Computed values

* Fe4HoGe2 [P4_2/mnm, no. 136]: r²SCAN (remark: 4f moments left out) largest atomic moment 2.68 μB, magnetisation 1.09 T, size of the spin polarisation at Fermi level 33 %, lead of parallel spins over the best other order 40 meV per magnetic atom
* GaFeBi2O6 [P1, no. 1], temperature: 300: Boltzmann equation in r²SCAN+U mean width of the phonons, as a share of their frequency, in r2SCAN+U at 300 K 10.0 %
* Zr4CuP [P4/mcc], (201) surface: r²SCAN work function 3.53 eV
* Hf4MoN4 [I4/m]: r²SCAN shear modulus 155 GPa, Young's modulus 388 GPa
* barium nickel tungstate (Ba2NiWO6) [Fm-3m, no. 225]: r²SCAN theoretical least direct gap 3.06 eV; vs experiment: band gap 3.2 eV (powder, UV-visible diffuse reflectance)
* NbCrSr2O6(10-12) surface [P6_3/mmc, no. 194]: r²SCAN+U (remark: may be polar) surface energy 1.54 J/m²
* Ga2Ca3Si3O12 garnet: an independent-particle absorption spectrum (r²SCAN, shifted to HSE06's gap) long-wave birefringence by independent particles 0.000, spread of the onset of absorption between polarisations 0.00 eV, long-wave refractive index by independent particles 1.75, electronic permittivity by independent particles 3.05, absorption coefficient at 589 nm 0.00 per μm, birefringence at 589 nm, if that lies below the direct gap 0.000; vs experiment: refractive index 1.771 (at 589 nm)
* CaZn2N2 [P-3m1]: r²SCAN+rVV10 volume 12.2 Å³ per atom
* MnP-type palladium monosilicide [Pnma, no. 62]: r²SCAN phonon-limited resistivity at 300 K along the best direction 12.30 μΩ cm
* SnPtSr(210) surface [Pnma, no. 62]: r²SCAN+rVV10 work function 3.26 eV
* Fe5(PO4)4 [P-1]: r²SCAN+U free path beyond which half of the heat is carried at 300 K by the Boltzmann equation in r2SCAN+U 21.9 nm, share of the heat-carrying phonons' scattering that is by four-phonon collisions at 300 K by the Boltzmann equation in r2SCAN+U 19.6 %
* zircon-type LuVO4 [I41/amd]: r²SCAN density 6.26 g/cm³, energy above competing phases -207 meV/atom, cohesive energy 6.61 eV/atom; vs experiment: density 6.23 g/cm³ (zircon type)
* Y2SiSe [I4_1/amd, no. 141], temperature: 300, mass of: Se, mass: 32.0: Boltzmann equation in r²SCAN, with Se's mass set to 32 (remark: without scattering by electrons; metallic, and in good metals electrons carry most of the heat; the lattice part leaves out scattering by electrons, so may be too high) mean lattice thermal conductivity at 300 K by the Boltzmann equation in r2SCAN, with one element's mass changed 18.18 W/(m K), lattice thermal conductivity in its best direction at 300 K by the Boltzmann equation in r2SCAN, with one element's mass changed 20.68 W/(m K), lattice thermal conductivity in its worst direction at 300 K by the Boltzmann equation in r2SCAN, with one element's mass changed 13.18 W/(m K), ratio of the best direction's lattice thermal conductivity to the worst's at 300 K by the Boltzmann equation in r2SCAN, with one element's mass changed 1.57, mean lattice thermal conductivity with one isotope of each element at 300 K by the Boltzmann equation in r2SCAN, with one element's mass changed 18.28 W/(m K), lattice thermal conductivity along a at 300 K by the Boltzmann equation in r2SCAN, with one element's mass changed 20.68 W/(m K)
* V2InO5(023) surface [Cmcm, no. 63]: r²SCAN surface energy 0.84 J/m²
* Sc4AsTe3 [Cmmm, no. 65]: r²SCAN+rVV10 density 5.50 g/cm³, energy above competing phases 49 meV/atom, cohesive energy 4.82 eV/atom, states at Fermi level 0.54 per eV per atom
* Sc2InAl [Fm-3m], (111) surface: r²SCAN work function 3.94 eV